First-principles data

[DFT-PBE] ordered CdSe₀.₅Te₀.₅ [No. 156]: G_Hill = 13.28 GPa, Young's modulus (Voigt–Reuss–Hill average) = 35.74 GPa, stiffness matrix element C11 = 57.09 GPa, stiffness matrix element C12 = 31.31 GPa, stiffness matrix element C13 = 25.76 GPa, stiffness matrix element C33 = 66.50 GPa
[DFT-PBEsol] Li₂FeNi₃O₈ [No. 166], under uniaxial strain of +1.5% in the [0001] direction (remark: doubtful): volume per atom = 9 Å³/atom
[DFT-PBE] ZnGeAl [No. 99]: volume per atom = 18 Å³/atom
[DFT-PBEsol] ordered PbTe₀.₅S₀.₅ [No. 123]: volume per atom = 30 Å³/atom
[PBE+D4] CsAgO [I4/mmm], on the lattice of RbAgO: hole effective mass (harmonic mean over directions) = 1.710 m_0
[r²SCAN+rVV10] GeScGa₃Te₇ [No. 156]: volume per atom = 28 Å³/atom
[DFT-PBEsol] LaAl₃C₃ [No. 194]: volume per atom = 13 Å³/atom
[PBEsol+D3(BJ)] Se [No. 152] (remark: doubtful: the gap is so narrow that the bands may be crossed or inverted): computed lowest direct band-gap energy E_dir = 0.132 eV; vs observed: smallest direct gap = 1.95 eV (at an unstated temperature)
[HSE03] Pb₃SnTi₂O₉ [No. 99]: computed energy band gap = 2.6 eV
[DFT-PBEsol] PbZnSSe [R3m]: ρ = 5.760 g/cm³, nearest-neighbor distance averaged over all atoms = 2.489 Å, unit-cell parameter a = 4.042 Å, lattice constant c = 23.45 Å, mean distance d_avg of the 4 nearest atoms from the Pb site = 2.868 Å
[DFT-PBEsol] Na₂CdSnSe₄ [No. 121], cell parameters taken from Na₂CdSnTe₄: hole effective mass (harmonic mean over directions) = 0.775 m_0
[DFT-PBEsol] Li3Ni3AgO8 [R-3m], +3% biaxial strain in the (0001) plane: strain perpendicular to the (0001) plane = -2.373 %
[r²SCAN+D3(BJ)] Ga₆Se₂Te₇ [No. 12]: volume per atom = 25 Å³/atom
[SevenNet-l3i5 (machine-learned potential)] La₃FeO₆ [No. 156]: volume per atom = 15 Å³/atom
[DFT-PBEsol] RuFe₆ [No. 12], under uniaxial strain of +3% in the [010] direction: average DOS within approximately ±0.2 eV of the Fermi level = 0.978 states/eV per atom, spin polarization near the Fermi level = 26.82 %, maximum spin magnetic moment on a single atom = 2.341 μ_B, E_strained − E_unstrained = 7.610 meV per atom, axial stress under uniaxial loading (tensile positive) = 7.210 GPa
[MACE-MPA-0 (machine-learned potential)] BaO₂ [No. 65] (remark: doubtful: it relaxed to a cell whose proportions differ from the given one's by over 8%): heat of formation = -1.9 eV atom⁻¹; vs observed: BaO2 (I4/mmm): formation enthalpy = -634.3 kJ/mol (single crystal, 298 K)
[PET-OMAD-S (machine-learned potential)] K₃Cl₂Br [No. 139]: G_Hill = 8.80 GPa, Young's modulus (Voigt–Reuss–Hill average) = 22.46 GPa, stiffness matrix element C11 = 28.13 GPa, stiffness matrix element C12 = 16.24 GPa, stiffness matrix element C13 = 5.87 GPa, stiffness matrix element C33 = 38.53 GPa
[MACE-MPA-0 (machine-learned potential)] CSi₃O₈ [No. 12]: volume per atom = 8 Å³/atom
[DFT-PBE] RbCsAu6S4 [Cm]: volume per atom = 31 Å³/atom
[DFT-PBEsol] Zn₃SeTe₂ [No. 156] (remark: without LO-TO splitting): top zone-centre optical mode = 217 cm^-1
[SevenNet-0 (machine-learned potential)] CoPt₂RuSi₄ [No. 6]: G_Hill = 44.53 GPa, Young's modulus (Voigt–Reuss–Hill average) = 121.5 GPa, Poisson's ratio ν_H in the Hill approximation = 0.364, longitudinal wave velocity of the polycrystalline aggregate = 4.606 km s⁻¹, transverse wave speed c_T in a polycrystalline solid = 2.127 km s⁻¹, θ_D^el = 296.2 K
[r²SCAN0] SnPtS₂Se₂ [No. 6]: computed energy band gap = 1.6 eV
[DFT-r2SCAN] CuAlSb4O12 [P2/m] (remark: doubtful: it includes the strain energy of another functional's geometry): heat of formation = -1.5 eV atom⁻¹
[rev-vdW-DF2] PdReSe₄ [No. 156], pressurized to 1.5 GPa: average DOS within approximately ±0.2 eV of the Fermi level = 0.675 states/eV per atom, spin polarization near the Fermi level = 58.22 %, maximum spin magnetic moment on a single atom = 0.794 μ_B